First-principles data

Calculations on CaF2-type NiSi2 (at 16 GPa) with PET-MAD-S 1.6 (machine-learned potential) yield a volume of 11.9 Å³/atom. Experimentally, NiSi2 (Fm-3m) at ambient pressure has a volume of 13.17 Å³/atom (diffraction).
Calculations on FeB2 (Pnma) (+2% biaxial strain in the (010) plane) with GW (G₀W₀@PBE) yield a computed smallest direct gap of 0.644 eV.
With WC, we obtain for cubic RbPbI3 (Pm-3m) a hole mass (harmonic mean over directions) of 0.132 m_e.
Calculations on SrBi2Ta2O9 (I4/mmm) (at 2 GPa) with DFT-PBEsol yield a mean electron effective mass of 0.41 m_e.
Calculations on Ba2Cu2CS (P-6m2) with DFT (r2SCAN) yield a volume of 20.7 Å³/atom.
With rev-vdW-DF2, we obtain for SnGeSe2 (Pmc21) (+1.5% biaxial strain in the (001) plane, other dimensions held) a computed smallest direct gap of 0.883 eV.
Calculations on Ba2BiTaO6 (R-3) with DFT-PBEsol yield a volume of 15.6 Å³/atom.
Calculations on SnGe3Si2N8 (Pm) (+3% biaxial strain in the (001) plane, other dimensions held) with MACE-MPA-0 (machine-learned potential) yield an energy relative to the unstrained cell of 24.03 meV/atom and a mean in-plane stress, positive in tension of 9.384 GPa.
Calculations on β1-NiZn (+3% biaxial strain in the (001) plane) with PET-MAD-S 1.6 (machine-learned potential) yield a lowest optical phonon at the zone centre (negative if imaginary) of 238.1 cm⁻¹.
Calculations on zinc-blende FeN (F-43m) with DFT (r2SCAN) yield a volume of 9.2 Å³/atom. When it is measured, the volume is 9.99 Å³/atom (diffraction).
With PBE+U, we obtain for Ca4V3RuO12 (I4/mmm) a volume of 11.5 Å³/atom.
With DFT (LDA), we obtain for LuIn3 (Pm-3m) (-2.4% biaxial strain in the (001) plane) a density of states within about 0.2 eV of the Fermi level of 0.419 states/eV per atom.